PET-OMAD-S (machine-learned potential) gives MoHfN2 (space group #51) (remark: without LO-TO splitting) a highest zone-center phonon frequency of 655 cm-1. r²SCAN gives GaCuPdTi (space group #216) a lowest optical phonon at the zone centre (negative if imaginary) of 118.3 cm⁻¹. r²SCAN gives NbBiO4 (space group #60) a volume of 14.2 Å³/atom. In the lab, NbBiO4 (P-1) shows a volume of 13.55 Å³/atom (diffraction). GGA-PBEsol gives Al3NiLa4 (space group #25) (remark: without LO-TO splitting) a highest zone-center phonon frequency of 341 cm-1. r²SCAN gives CuAl7 (space group P-1) a phonon-limited resistivity at 300 K of 5.0 μΩ cm. MACE-MPA-0 (machine-learned potential) predicts that Zn3As2O8 (space group #2) has a lowest optical phonon at the zone centre (negative if imaginary) of 41.30 cm⁻¹. HSE predicts that TlKH2Cl4 (space group #97) has a mean electron effective mass of 0.60 m_e. MACE-MPA-0 (machine-learned potential) gives Sn2K2Se5O (space group #1) a shear modulus (Hill average) of 5.30 GPa, a Young's modulus (Hill average) of 14.06 GPa, a Poisson's ratio (Hill average) of 0.327, a longitudinal speed of sound in a polycrystal of 2.332 km/s, a transverse speed of sound in a polycrystal of 1.182 km/s and an elastic Debye temperature of 124.5 K. r²SCAN predicts that Rh4AgLi (space group Pmmm) (+2.4% shear strain between [010] and [001]) has a lowest optical phonon at the zone centre (negative if imaginary) of 73.68 cm⁻¹. r²SCAN gives AlGa3O4F4 (space group P-6m2) an elastic constant C33 of 430.1 GPa, an elastic constant C44 of 55.64 GPa, a Poisson's ratio (Hill average) of 0.320, a longitudinal speed of sound in a polycrystal of 7.597 km/s, a transverse speed of sound in a polycrystal of 3.909 km/s and an elastic Debye temperature of 580.8 K. GGA-PBEsol gives Al3AgY4 (space group #47) (on the lattice of Sc4AgAl3) a density of states within about 0.2 eV of the Fermi level of 0.607 states/eV per atom. LDA gives La5Ag (space group P4/mmm) (+3% biaxial strain in the (110) plane, other dimensions held) a density of states within about 0.2 eV of the Fermi level of 1.720 states/eV per atom.